alpha-ThC2: calculated and measured properties

Volume: calculated: r2SCAN+D4 15.53 Å³/atom; DFT (r2SCAN) 15.67 Å³/atom; DFT-PBEsol 15.09 Å³/atom; revPBE 15.83 Å³/atom; DFT-PBE 15.62 Å³/atom; r2SCAN0 15.57 Å³/atom; hybrid DFT (HSE06) 15.44 Å³/atom; HSE06+D3 14.96 Å³/atom; vdW-DF-cx 15.22 Å³/atom; rev-vdW-DF2 15.42 Å³/atom; PET-OMATPES (a learned potential that was trained on r2SCAN), at its own relaxed structure and not DFT's 15.57 Å³/atom; vdW-DF3-opt2 15.36 Å³/atom; DFT (LDA) 14.84 Å³/atom; PBE0 15.47 Å³/atom | experiment: 14.69 Å³/atom (diffraction)
Cohesive energy: calculated: r2SCAN+rVV10 7.66 eV/atom; DFT (r2SCAN) 7.45 eV/atom | experiment: 7.35 eV per atom (monoclinic, atomization energy from thermochemical data at 298 K)
Band gap: calculated: DFT (r2SCAN) 0.00 eV; r2SCAN+rVV10 0.00 eV; vdW-DF3-opt2 0.00 eV | experiment: 0 eV (metallic, no gap)